## WSi2 [Immm], on the lattice of TiSi2
DFT (PBEsol) results
lowest optical phonon at the zone centre (negative if imaginary): 232.7 cm⁻¹

## monoclinic ZnWO4, -0.5% (001) biaxial strain
DFT (PBE) results
lattice constant a: 4.715 Å
lattice constant b: 5.790 Å
lattice constant c: 4.998 Å
density: 7.625 g/cm³
mean distance to the nearest neighbour: 1.892 Å
shortest distance from W to its first shell of neighbours: 1.812 Å
observed: ZnWO4 (wolframite, P2/c): a = 4.68, b = 5.712, c = 4.933 Å (powder x-ray diffraction, on the paper's own axes); unstrained ZnWO4 (P2/c): density = 7.87 g/cm³

## CrFeO3 [R-3], ε_[0001] = +2.4%, uniaxial
WC results
largest spin moment on one atom: 3.696 μB

## TiRhAl2 [Pmc21]
PET-OMat-S (machine-learned potential) results
volume: 15.0 Å³ per atom

## MoSSe, sheet
GFN1-xTB (tight binding) results
remark: without LO-TO splitting
top optical phonon: 377 cm⁻¹

## MgNi2P [Pnma]
DFT (PBEsol) results
energy of formation: -0.61 eV per atom

## PtPd3Ni2Si3 [Amm2]
DFT-LDA results
calculated band gap: 0.00 eV

## Sr2FeSnO6 [P4/mmm]
DFT-LDA results
remark: doubtful: it includes the strain energy of another functional's geometry
energy of formation: -2.57 eV per atom

## body-centered tetragonal In, at p = 4 GPa
RPBE results
volume: 25.7 Å³ per atom
observed: In (I4/mmm) at ambient pressure: volume = 26.02 Å³/atom (diffraction)

## ordered Sn0.5Si0.5O2 [Cmmm], +1% (010) biaxial strain
HSE06@PBE results
calculated smallest direct gap: 3.767 eV

## BiGaO3 [Pm-3m]
optB88-vdW results
shear modulus (Hill average): 93.97 GPa
Young's modulus (Hill average): 238.5 GPa
elastic constant C11: 289.9 GPa
elastic constant C12: 113.0 GPa
elastic constant C44: 97.82 GPa

## ordered Ta0.5Nb0.5N [P-6m2]
TPSS results
calculated band gap: 0.00 eV

## NiBe [Pm-3m]
revPBE results
volume: 9.1 Å³ per atom

## RuCoNiSi6 [P3m1]
DFT (PBE) results
volume: 13.8 Å³ per atom

## MnCo3PbGa3 [R3]
DFT (PBEsol) results
lattice constant a: 6.759 Å
lattice constant c: 8.408 Å
density: 9.706 g/cm³
mean distance to the nearest neighbour: 2.435 Å
shortest distance from Pb to its first shell of neighbours: 2.591 Å
longest distance from Pb to its first shell of neighbours: 3.107 Å

## PtGe [P213]
DFT (PBEsol) results
density of states within about 0.2 eV of the Fermi level: 0.302 states/eV per atom

## rocksalt ZrN [Fm-3m]
r2SCAN+rVV10 results
density of states within about 0.2 eV of the Fermi level: 0.325 states/eV per atom
mean Fermi velocity: 10.45 10⁵ m/s

## HfN [P63/mmc]
r2SCAN meta-GGA results
remark: doubtful
mean Fermi velocity: 5.530 10⁵ m/s

## CuAl5 [R-3c]
r2SCAN+rVV10 results
remark: doubtful: it includes the strain energy of another functional's geometry
energy of formation: 0.03 eV per atom

## ordered CuScS1.5Se0.5 [C2]
DFT (PBEsol) results
mean electron mass: 0.95 electron masses

## Ga3Al3P5As [Pmm2]
PET-MAD-S 1.6 (machine-learned potential) results
lowest optical phonon at the zone centre (negative if imaginary): 69.19 cm⁻¹

## ZrV2N3 [P-3m1]
DFT (PBEsol) results
energy of formation: -1.38 eV per atom

## CoNiGe2 [Pmn21]
MACE-MPA-0 (machine-learned potential) results
volume: 13.4 Å³ per atom

## ordered Cd0.5Zn0.5Te [P3m1], +1% (0001) biaxial strain
DFT (PBE) results
mean electron mass: 0.06 electron masses